Computed values

Experimentally, Ni (Fm-3m) has a C12 of 147.3 GPa (single crystal, 293 K, adiabatic), a C44 of 124.7 GPa (cubic, single crystal, 298 K), an ordered moment of 0.6 μB (fcc, for Ni, 0 K, neutron diffraction), a Poisson's ratio of 0.31 (polycrystal, 295 K), a longitudinal speed of sound of 5608 m/s (293 K, unmagnetised, soft) and a transverse speed of sound of 3 km/s (approximate). Calculations on Ni (nickel) [Fm-3m, no. 225] with r2SCAN meta-GGA yield an elastic stiffness coefficient c12 of 171.8 GPa, an elastic stiffness coefficient c44 of 147.6 GPa, a maximum spin magnetic moment on a single atom of 0.821 Bohr magnetons, a ν_VRH of 0.286, a longitudinal sound speed in the polycrystalline material of 6.264 km/s and a polycrystalline transverse sound velocity of 3.430 km/s. In experiments on Fe (Im-3m), the C12 is 141 GPa (α, single crystal), the C44 is 117 GPa (bcc) and the ordered moment is 2.2 μB (bcc, for Fe, 0 K, neutron diffraction). With DFT (PBE), we obtain for bcc iron (bcc starting configuration) an elastic stiffness coefficient c12 of 145.4 GPa, an elastic stiffness coefficient c44 of 98.62 GPa and a maximum spin magnetic moment on a single atom of 2.165 Bohr magnetons. Measurements on Co (Fm-3m) find a C12 of 160 GPa (298 K) and a C44 of 92 GPa (298 K). Measurements on Co (cubic close-packed (fcc), nanocrystalline, Fm-3m) find an ordered moment of 1.8 μB (film, 21.6 nm, for Co, 300 K, SQUID magnetometry). Calculations on fcc cobalt with DFT (PBE) yield an elastic stiffness coefficient c12 of 170.6 GPa, an elastic stiffness coefficient c44 of 144.6 GPa and a maximum spin magnetic moment on a single atom of 1.738 Bohr magnetons.